Simulation summary

[DFT (r2SCAN)] Sc₃Ga₅BAl₃N₁₂ (P31m, trigonal), -2% biaxial strain parallel to (101̄0): theoretical min. direct gap = 2.690 eV
[PBEsol0] GaAlBN₃ (P3m1, trigonal): theoretical min. direct gap = 5.278 eV
[DFT (LDA)] ordered ZnS₀.₅Se₀.₅ (P3m1, trigonal): theoretical min. direct gap = 1.422 eV
[hybrid DFT (HSE06)] strontium zirconium titanium oxide Sr₂ZrTiO₆ (P4mm, tetragonal): theoretical min. direct gap = 4.226 eV
[DFT (LDA)] ordered Al₀.₂₅Ga₀.₇₅N (Cm, monoclinic), +1.5% [001]/[010] shear strain: theoretical min. direct gap = 2.571 eV; vs expt.: Al0.25Ga0.75N (alloy, P63mc): band gap 3.95 eV (film, 106 nm, 300 K, spectroscopic ellipsometry)
[HSEsol] CdZnO2 (P3m1), +0.5% biaxial strain in the (0001) plane: theoretical min. direct gap = 1.336 eV
[HSE06@PBE] ordered Si₀.₅Ge₂.₅N₄ (Pm, monoclinic), -3% biaxial strain parallel to (001): theoretical min. direct gap = 4.257 eV
[HSE06@PBE] Hg2TeO3 (Pma2), at 1 GPa (remark: doubtful: the step to a band edge, which was taken from another method's bands, may not hold here): theoretical min. direct gap = 2.802 eV
[HSE06@PBE] InGaPAs (P3m1, trigonal), [0001] axis strained uniaxially by -3%: theoretical min. direct gap = 0.841 eV
[HSE06@PBE] ordered Ga₁.₅Al₀.₅O₃ (Cm, monoclinic), under an applied pressure of 2.5 GPa: theoretical min. direct gap = 4.326 eV; vs expt.: Ga1.5Al0.5O3 (alloy, monoclinic beta, C2/m): band gap 5.15 eV (film, XPS energy loss onset)
[HSE06@PBE] Ga₄B₃P₇ (Cm, monoclinic), [001] axis strained uniaxially by -1.5%: theoretical min. direct gap = 1.464 eV
[PBE+D3(BJ)] Föppl-structure LiO, [112̄0] axis strained uniaxially by -0.8%: theoretical min. direct gap = 2.044 eV; vs expt.: unstrained LiO (P63/mmc): optical gap 3.0 eV (powder, 295 K, UV/Vis diffuse reflectance)
[HSEsol] LuScSi₂O₇ (C2, monoclinic): theoretical min. direct gap = 6.627 eV
[PBE+D3(BJ)] SnGeSeTe, sheet, uniaxial ΔL/L_0 = +0.8% along the in-plane direction orthogonal to a shortest lattice vector: theoretical min. direct gap = 0.871 eV
[HSE06@PBE] GeHf2N4 (Pm): theoretical min. direct gap = 2.412 eV
[GLLB-SC] BiSbSeTe2 (R3m), +2.4% uniaxial strain along [0001]: theoretical min. direct gap = 0.333 eV
[r2SCAN+D3(BJ)] ordered Sb₂S₁.₅Se₁.₅ (P2₁/m, monoclinic), +1% biaxial strain parallel to (001): theoretical min. direct gap = 1.159 eV; vs expt.: Sb2S1.5Se1.5 (alloy, Pnma): band gap 1.33 eV (nanostructure, optical absorption)
[HSE06@PBE] ordered Mg₀.₅Zn₀.₅F₂ (Cmmm, orthorhombic), [010] axis strained by +1.6%, remaining dimensions unchanged: theoretical min. direct gap = 7.704 eV
[DFT (LDA)] ordered In₀.₅Ga₀.₅N (Pmn2₁, orthorhombic): theoretical min. direct gap = 0.564 eV; vs expt.: In0.5Ga0.5N (alloy, wurtzite, P63mc): band gap 1.75 eV (film, 295 K, optical absorption)
[hybrid DFT (HSE06)] lithium niobium oxide Li₂Nb₄O₁₁ (C2/m, monoclinic), under an applied pressure of 12 GPa: theoretical min. direct gap = 3.991 eV
[PBE0] ordered Mg₀.₇₅Zn₀.₂₅O (P3m1, trigonal), +1.5% biaxial strain parallel to (112̄0): theoretical min. direct gap = 4.528 eV
[PW91] cubic PbTiO₃ (Pm3̄m, cubic): theoretical min. direct gap = 1.664 eV
[HSE06@PBE] HfSnSi₂O₈ (I4̄m2, tetragonal): theoretical min. direct gap = 4.765 eV
[DFT-PBE] lithium barium arsenide LiBaAs (P6̄m2, hexagonal), -1.2% biaxial strain parallel to (0001): theoretical min. direct gap = 0.598 eV